HSE06@PBE run on orthorhombic Au2LiKS2 (space group Amm2) finished: calculated min. direct gap = 3.008 eV
GW (G₀W₀@PBE) run on InGaAlP3 (space group Cm), at 4 GPa finished: calculated min. direct gap = 2.319 eV
GW (G₀W₀@PBE) run on MgZnO2 (space group P3m1) finished: calculated min. direct gap = 3.411 eV; vs experiment: MgZnO2 (alloy, P63mc): band gap 4.5 eV (film)
HSE run on monoclinic AlBN2 (space group C2/m) finished: calculated min. direct gap = 4.043 eV
HSE06@PBE run on monoclinic GeSiN2O (space group P2_1) finished: calculated min. direct gap = 5.399 eV
GW (G₀W₀@LDA) run on cubic TiCaO3 (space group Pm-3m) finished: calculated min. direct gap = 3.883 eV; vs experiment: TiCaO3 (orthorhombic perovskite, Pnma): smallest direct gap 3.5 eV (Gamma-Gamma, approximate)
HSE run on trigonal AlGa5N6 (space group P3m1) finished: calculated min. direct gap = 3.478 eV
GW (G₀W₀@PBE) run on W2SeTe3 (space group P3m1), at 6 GPa finished: calculated min. direct gap = 1.160 eV
r²SCAN run on trigonal Al3P2As (space group P3m1) finished: calculated min. direct gap = 2.925 eV
HSE06@PBE run on Sn3Ge3Si6N16 (space group P1), -0.75% biaxial strain in the (010) plane finished: calculated min. direct gap = 4.147 eV
GGA-PBEsol run on alpha-PbCsCl3, -1.6% isotropic strain within the (111) plane finished: calculated min. direct gap = 1.736 eV
PBE0 run on rhombohedral LaAlO3 (space group R-3c), +2.25% uniaxial strain along [11-20], other dimensions held finished: calculated min. direct gap = 6.040 eV; vs experiment: unstrained LaAlO3 (perovskite, R-3c): band gap 5.6 eV